Computed values

MACE-MPA-0 (machine-learned potential) run on Ga5AlAs6 in C222, under biaxial strain of -1% in the (001) plane finished: E_strained − E_unstrained = 1.325 meV/atom, half-trace of the in-plane stress tensor (compression negative) = -0.906 GPa
DFT-LDA run on Cs2LiSbI6 in Fm-3m finished: volume = 38.0 Å^3/atom
DFT (PBE) run on NbZrSi2O8 in I-4m2 finished: volume = 11.0 Å^3/atom
DFT (PBE) run on RuCoAl2 in Fm-3m finished: volume = 12.6 Å^3/atom
PET-MAD-S 1.6 (machine-learned potential) run on Cu3TaSe2S2 in Cmm2, (001) biaxial strain, ε_∥ = +2%, ε_⊥ = 0 finished: E_strained − E_unstrained = 5.139 meV/atom, half-trace of the in-plane stress tensor (compression negative) = 1.818 GPa
DFT-LDA run on PtBi2 in I4/mmm, -1% biaxial strain in the (001) plane finished: DOS near E_F (about ±0.2 eV) = 0.428 states/eV per atom
r2SCAN+rVV10 run on V2S3Se, free-standing 2D crystal, biaxial in-plane strain ε = +4% (remark: doubtful) finished: electron affinity χ = 5.87 eV
HSE06@PBE run on LiNbO3 in P4mm, shear strain of +2.25% between the [001] and [110] directions finished: calculated E_g = 3.83 eV; vs expt.: unstrained LiNbO3 (R3c): optical gap 3.81 eV (optical absorption)